DFT results

1. Hf₃SnS₄Se₄ (P3m1), Sb(S) center (site 2 of 4), site fraction 1/12: PET-OMat-S+D3(BJ) (machine-learned potential) ΔE_sub 3.2 eV
2. Mg6Cd2Zn4Te9S3 (Pm): PBEsol heat of formation -0.6 eV atom⁻¹
3. Nb₅Sn (Cmmm): PBEsol atomic volume 18 A^3/atom
4. Zr₂WSi₂ (P4/mbm): OFR2 computed bandgap energy 0.0 eV
5. RuIrCuAl (P4mm), (110) surface, 4.0 Å film: r2SCAN E_vac − EF 4.9 eV
6. NiF₃, (112̄0) thin film, roughly 10 Å in thickness, outermost F sites occupied by Cl: PBEsol magnetization M 0.4 Bohr magnetons per atom
7. orthorhombic CaF₂, Ba(Ca) center, site fraction 1/8: HSE06 computed maximum bandgap in the neighbourhood of the Fermi energy 9.583 eV, computed energy separation between the highest filled and lowest empty states 9.583 eV; vs expt.: undoped CaF2 (Fm-3m): band gap = 12.0 eV
8. Ba₂Pt₃AuGa₄ (P4̄m2), Ir(Pt) center (4-fold site), site fraction 1/12: rev-vdW-DF2 (remark: doubtful: it includes the strain energy of another functional's geometry) ΔE_sub 1.1 eV